First-principles data

Q: What does PBE+D3(BJ) give for cinnabar-type mercury monoxide ((0001) biaxial strain, ε_∥ = +1.5%, ε_⊥ = 0)?
A: The lowest zone-center optical phonon frequency (negative if imaginary) is 34.82 1/cm.

Task: estimate the MACE-MPA-0 (machine-learned potential) result for Zr₄Ni₄GeSi₃ (Pm).
Answer: ΔE_f -0.88 eV atom⁻¹

Task: estimate the GGA-PBE result for cubic strontium titanium trioxide (Pm-3m) ((001)-plane biaxial strain: +1%).
Answer: E(ε) − E(0) 2.382 meV atom⁻¹ and average in-plane normal stress (+ tensile, − compressive) 3.313 GPa

Task: estimate the GGA-PBEsol result for Al₄PAs₃ (Pmm2) (remark: doubtful).
Answer: harmonic mean of the directional hole effective masses 0.277 mₑ

Task: estimate the GGA-PBE result for YTlOSe (Pmm2) ((010) biaxial strain, ε_∥ = +1.6%, ε_⊥ = 0) (remark: doubtful).
Answer: harmonic mean of the directional hole effective masses 0.607 mₑ

Q: What does GGA-PBE give for 14H-carborundum (P3m1) ((0001) biaxial strain, ε_∥ = -3.6%, ε_⊥ = 0)?
A: The CBM effective mass is 0.52 mₑ.
In the lab, unstrained SiC (alpha, wurtzite, P63mc) shows an electron mass of 0.6 m_e (300 K).

Task: estimate the SevenNet-0 (machine-learned potential) result for B2 TiAu (Pm-3m).
Answer: atomic volume 17.6 Å³/atom
In the lab, TiAu (Pm-3m) shows a volume of 17.23 Å³/atom (diffraction).

Task: estimate the GFN1-xTB (tight binding) result for elemental silicon (C2/m) ((001)-plane biaxial strain: +0.8%).
Answer: lowest zone-center optical phonon frequency (negative if imaginary) 90.13 1/cm

Q: What does optB88-vdW give for rock-salt ZrN (Fm-3m) (at 8 GPa)?
A: The atomic volume is 11.8 Å³/atom.
When ZrN (Fm-3m) at ambient pressure is measured, the volume is 11.99 Å³/atom (diffraction).

Q: What does revTPSS give for Ca₂BiNbO₆ (Pmm2) (remark: doubtful: it includes the strain energy of another functional's geometry)?
A: The ΔE_f is -2.27 eV atom⁻¹.

Q: What does r2SCAN meta-GGA give for PbSi4CGe4 (Imm2)?
A: The ΔE_f is 0.31 eV atom⁻¹.

Q: What does PW91 give for FeTi2S2Se2 (C2/m)?
A: The total density of states (TDOS) at E_F is 0.526 states/eV per atom.

Task: estimate the PW91 result for a 2D sheet of CPH₆F (remark: doubtful).
Answer: ionization energy 6.01 eV

Task: estimate the PET-MAD-S 1.6 (machine-learned potential) result for Cu₁₅Al₄ (P4/mmm).
Answer: atomic volume 12.3 Å³/atom

Q: What does r2SCAN meta-GGA give for Ba₂ScTaO₆ (P4/mmm) ((001) biaxial strain, ε_∥ = -3.6%, ε_⊥ = 0)?
A: The E(ε) − E(0) is 54.02 meV atom⁻¹ and the average in-plane normal stress (+ tensile, − compressive) is -18.94 GPa.

Q: What does MEAM (force field) give for NiCu₄ (R-3m)?
A: The c44 is 48.95 GPa, the Poisson's ratio from the Hill-averaged bulk and shear moduli is 0.328, the longitudinal wave velocity of the polycrystalline aggregate is 5.054 km s⁻¹, the polycrystalline shear wave velocity is 2.557 km s⁻¹ and the elastic Debye temperature θ_D is 376.8 K.

Task: estimate the GFN1-xTB (tight binding) result for wurtzite CuI (P63mc) (+1.6% uniaxial strain along [0001]).
Answer: E(ε) − E(0) 1.586 meV atom⁻¹ and uniaxial tensile stress (negative in compression) 1.077 GPa

Q: What does revPBE+D3(BJ) give for ilmenite-type magnesium metagermanate (R-3) (under an applied pressure of 6 GPa)?
A: The atomic volume is 9.6 Å³/atom.
Experiment gives MgGeO3 (R-3) at ambient pressure a volume of 9.67 Å³/atom (diffraction).

Q: What does GGA-PBEsol give for ilmenite-type lithium metaniobate (R-3) (remark: doubtful: it includes the strain energy of another functional's geometry)?
A: The ΔE_f is -2.53 eV atom⁻¹.
Experiment gives LiNbO3 (hexagonal, R3c) a formation enthalpy of -2.8299 eV/atom (298 K).

Q: What does PBE+U give for RbMnSn3O8 (Cm)?
A: The calculated lowest unoccupied minus highest occupied band energy on the Brillouin-zone sampling grid (can exceed the band gap, 0 if smaller than 0.1 eV) is 0.00 eV.

Task: estimate the optB86b-vdW result for GeTeSe₄ (Cmmm) (under an applied pressure of 1.5 GPa).
Answer: calculated band gap 0.00 eV

Q: What does SCAN give for AsAl₂BN₄ (Cm) (under an applied pressure of 6 GPa)?
A: The harmonic mean of the directional hole effective masses is 1.019 mₑ.

Q: What does GGA-PBEsol give for Na₄SrCS (P-6m2)?
A: The ΔE_f is 0.10 eV atom⁻¹.

Q: What does r²SCAN+rVV10 give for SnHfO3 (R-3) (+3% biaxial strain in the (0001) plane)?
A: The harmonic mean of the directional hole effective masses is 0.603 mₑ, the E(ε) − E(0) is 19.50 meV atom⁻¹ and the average in-plane normal stress (+ tensile, − compressive) is 6.166 GPa.